Calculated properties

tetragonal LaAgSb₂ (space group P4/nmm, tetragonal) by vdW-DF2 → a 4.598 angstrom, cell length c 11.361 angstrom [experiment: a = 4.394, c = 10.868 Å (tetragonal layered, single crystal, 240 K, single-crystal X-ray diffraction)]
Heusler Ru₂MnSi by BLYP → a 5.997 angstrom [experiment: a = 5.887 Å (L21, 298 K)]
trigonal Pt₂Al₃ (space group P-3m1, trigonal) by PBE0 → a 4.224 angstrom, cell length c 5.153 angstrom [experiment: a = 4.209 Å (hexagonal)]
LiBa4Ga5Se12 (space group P-421c) by BEEF-vdW → a 13.936 angstrom, cell length c 6.629 angstrom [experiment: a = 13.591, c = 6.515 Å (93 K, diffraction)]
β-cadmium tellurite (space group Pnma, orthorhombic) by LAK → a 7.654 angstrom, unit cell dimension b 14.763 angstrom, cell length c 11.204 angstrom [experiment: a = 7.458, b = 14.522, c = 11.046 Å (293 K, diffraction, on the paper's own axes)]
mullite-type BiMn₂O₅ by r²SCAN+D4 → a 7.499 angstrom, unit cell dimension b 8.536 angstrom, cell length c 5.723 angstrom [experiment: a = 7.54, b = 8.534, c = 5.766 Å (diffraction, on the paper's own axes)]
orthorhombic Pd₂Ga (space group Pnma, orthorhombic) by DFT-r2SCAN → a 5.550 angstrom, unit cell dimension b 4.056 angstrom, cell length c 7.804 angstrom [experiment: a = 5.483, b = 4.056, c = 7.786 Å (295 K, diffraction, on the paper's own axes)]
alpha-GeSe (space group Pnma) by HSE06+D3 (remark: D3 may have made this false) → a 10.845 angstrom, unit cell dimension b 3.803 angstrom, cell length c 4.505 angstrom [experiment: a = 10.82, c = 4.403 Å (orthorhombic black-phosphorus-like, Pnma setting, X-ray diffraction, on the paper's own axes)]
orthorhombic SiP (space group Cmc21) by DFT-PBEsol → a 3.503 angstrom, unit cell dimension b 20.405 angstrom, cell length c 13.647 angstrom [experiment: a = 3.526, b = 20.563, c = 13.666 Å (single crystal, 293 K, single-crystal X-ray diffraction, on the paper's own axes)]
wurtzite zinc sulfide by DFT-PBEsol → a 3.782 angstrom, cell length c 6.206 angstrom [experiment: a = 3.84, c = 6.28 Å (wurtzite)]
orthorhombic EuCdGeSe₄ (space group Ama2, orthorhombic) by rVV10 → a 10.761 angstrom, unit cell dimension b 10.641 angstrom, cell length c 6.810 angstrom [experiment: a = 10.752, b = 10.627, c = 6.674 Å (293 K, X-ray diffraction, on the paper's own axes)]
hexagonal Co₂Al₅ (space group P6₃/mmc, hexagonal) by PBE+D3 → a 7.582 angstrom, cell length c 7.502 angstrom [experiment: a = 7.656, c = 7.593 Å (D8_11)]